DFT (r2SCAN) run on Cu3Au-type Pt₃Sn, +2% biaxial strain in the (001) plane, other dimensions held finished: ⟨dNN⟩ = 2.875 Å, d_min(Sn–first shell) = 2.875 Å, distance from tin to the furthest atom in its first coordination sphere = 2.903 Å
DFT (r2SCAN) run on tetragonal zirconium dihydride, at 10 GPa finished: average volume per atom = 8.6 Å^3/atom [expt.: ZrH2 (I4/mmm) at ambient pressure: volume 9.13 Å³/atom (diffraction)]
DFT-PBEsol run on trigonal TaMo₂CN₂ (space group P3m1), on the lattice of TaNb2CN2 finished: (ρλ)_c = 23.63 10⁻¹⁶ Ω m²
DFT (r2SCAN) run on rutile-type osmium dioxide, -3% biaxial strain in the (110) plane finished: theoretical band-gap energy = 0.00 eV